[PBEsol] NaTlO (space group P6_3mc), +1% equibiaxial strain in (0001), other strain components zero: electron effective mass = 0.26 m₀
[PBE] LaV4Al8 (space group I4/mmm): volume = 17 A^3/atom
[HSE06] zincblende cadmium(II) telluride, in the unit cell of HgTe: calculated smallest valence-to-conduction band gap at the same k-point = 1.425 eV [experimental value: unstrained CdTe (F-43m): band gap = 1.47 eV (direct)]
[PBE0] Sc2S2Se (space group I-4m2): calculated bandgap = 2.0 eV
[PBE+SOC] nickel monoselenide, two-dimensional crystal, biaxial in-plane strain ε = +4%: work function = 4.5 eV
[PBE] CuAl (space group P-6m2): volume = 14 A^3/atom [experimental value: CuAl (C2/m): volume = 14.03 Å³/atom (diffraction)]
[GFN1-xTB (tight binding)] TiSi3Ge4 (space group P-43m): volume = 24 A^3/atom
[SevenNet-l3i5 (machine-learned potential)] CrB-type CaSi (space group Cmcm), -1% uniaxial strain along [010]: volume = 24 A^3/atom [experimental value: unstrained CaSi (Cmcm): volume = 24.22 Å³/atom (diffraction)]